Calculated properties

MnTe (R3̄m, rhombohedral) by PBE0 (remark: doubtful: the step to a band edge, which was taken from another method's bands, may not hold here) => computed band gap 1.84 eV [experimental value: MnTe (P63/mmc): band gap 1.3 eV (approximate)]
TiSi2-type RuAl₂ by LDA (remark: doubtful: the gap is so narrow that the bands may be crossed or inverted) => computed band gap 0.07 eV [experimental value: band gap 0.3 eV (polycrystal, 95% dense, Arrhenius fit of resistivity above 500 K)]
CuInSe2 (P-4m2), +2% biaxial strain in the (001) plane by PBEsol+D3 => computed band gap 0.00 eV [experimental value: unstrained CuInSe2 (I-42d): band gap 1.05 eV (optical absorption)]
YPbPS (P4/mmm), -1.2% biaxial strain in the (001) plane by r²SCAN => computed band gap 0.00 eV
cubic perovskite CaTiO₃ by LDA => computed band gap 1.82 eV [experimental value: CaTiO3 (perovskite): band gap 3.5 eV (approximate value)]
PdCu₂O₄ (I4₁/a, tetragonal) by GGA-PBEsol => computed band gap 0.00 eV
In₇AlP₂As₆ (Pm, monoclinic), P = 6 GPa by LDA => computed band gap 0.47 eV
Mg₂Pb₃S₄Se (Imm2, orthorhombic), (001) biaxial strain, ε = +1% by GGA-PBEsol => computed band gap 0.81 eV
SnSi₂N₄ (P2₁/m, monoclinic) by HSE06@PBE => computed band gap 3.63 eV
YSc₂Ga₂N₅ (I4mm, tetragonal), in the YSc₂In₂N₅ lattice by GGA-PBEsol => computed band gap 0.00 eV
Li2BiNbO6 (R3), +1.5% uniaxial strain along [0001] by HSE06@PBE => computed band gap 3.01 eV
AlBNAs (P-6m2), on the lattice of AlBNP by r2SCAN0 (remark: doubtful: the k-mesh, or the interpolation on it, may be too coarse) => computed band gap 1.71 eV
InLiO (P4/mmm, tetragonal), (001) biaxial strain, ε = +1% by GGA-PBEsol => computed band gap 0.00 eV
zinc-blende CdTe (F-43m), +1% uniaxial strain along [001], other dimensions held by HSE06 => computed band gap 1.12 eV [experimental value: unstrained CdTe (cubic, F-43m): band gap 1.44 eV (direct)]
Ti₃Nb₃Al₂C₄ (P3̄m1, trigonal), (101̄0) biaxial strain, ε = -3% by RPBE => computed band gap 0.00 eV
Ba₂ZrTiO₆ (P4/mmm, tetragonal), P = 12 GPa by HSE03 => computed band gap 3.72 eV [experimental value: Ba2ZrTiO6 (alloy, Pm-3m) at ambient pressure: band gap 3.3 eV (diffuse reflectance)]
Ag₄CuAuIn₂ (Pmm2, orthorhombic) by vdW-DF-C09 => computed band gap 0.00 eV
Sr₂HfZrO₆ (P4/mbm, tetragonal), (001) biaxial strain, ε = +1.2% by HSE06@PBE => computed band gap 5.57 eV
BaSe (P6₃/mmc, hexagonal), P = 0.5 GPa, initial structure: wurtzite by GW (G0W0@LDA) => computed band gap 3.31 eV [experimental value: BaSe (NaCl type, Fm-3m) at ambient pressure: band gap 3.42 eV (single crystal, 2 K, indirect, X conduction band to Gamma valence band)]
ordered Sn₀.₅Ge₀.₅O₂ (Pmn2₁, orthorhombic) by GW (G0W0@PBE) => computed band gap 2.63 eV
Si2GeO6 (C222), -0.8% biaxial strain in the (001) plane by HSE06@PBE => computed band gap 6.57 eV
La₂TaNbO₈ (C2, monoclinic), -2.25% biaxial strain parallel to (100), zero out-of-plane strain by HSE06@PBE => computed band gap 5.76 eV
GeSi5N8 (R-3m), at 1.5 GPa by rev-vdW-DF2 => computed band gap 2.40 eV
RhHgPb₄ (I422, tetragonal), +1.5% uniaxial strain parallel to [100] by GGA-PBEsol => computed band gap 0.00 eV